Simulation summary

[DFT (r2SCAN)] Li2TaO3 in Immm: C44 = 123 GPa, C55 = 81.6 GPa, C66 = 111 GPa
[DFT (r2SCAN)] hexagonal titanium diboride: C11 = 676 GPa, C12 = 66.8 GPa, C13 = 106 GPa, C33 = 463 GPa, C44 = 266 GPa [lab value: C11 690 GPa (single crystal), C12 48.98 GPa (single crystal, 300 K), C13 95.25 GPa (single crystal, 300 K), C33 440 GPa (hexagonal, single crystal, 298 K), C44 263.2 GPa (single crystal, 300 K, rectangular parallelepiped resonance)]
[DFT (r2SCAN)] Sc2FeZn6 in C2/m: C46 = 23.7 GPa
[DFT (r2SCAN)] Cu2NiGe in I4/mmm: C11 = 207 GPa, C12 = 177 GPa, C13 = 128 GPa, C33 = 219 GPa, C44 = 62.9 GPa, C66 = 102 GPa
[r²SCAN+rVV10] Ba3Pd2Bi7 in Cmmm: C11 = 77.8 GPa, C12 = 41.3 GPa, C13 = 38.8 GPa, C22 = 67.2 GPa, C23 = 36.4 GPa, C33 = 71.9 GPa
[DFT (r2SCAN)] Ba2Sr(BO3)2 in C2/m: C11 = 191 GPa, C12 = 53.5 GPa, C13 = 52.3 GPa, C22 = 170 GPa, C23 = 57.1 GPa, C33 = 88.2 GPa
[DFT (r2SCAN)] La5Y3 in Pmmm: C11 = 39.0 GPa, C12 = 19.2 GPa, C13 = 21.9 GPa, C22 = 43.0 GPa, C23 = 19.7 GPa, C33 = 45.1 GPa
[DFT (r2SCAN)] gamma-CaP2O6 in Cc: C11 = 108 GPa, C12 = 50.0 GPa, C13 = 45.1 GPa, C22 = 136 GPa, C23 = 47.6 GPa, C33 = 84.4 GPa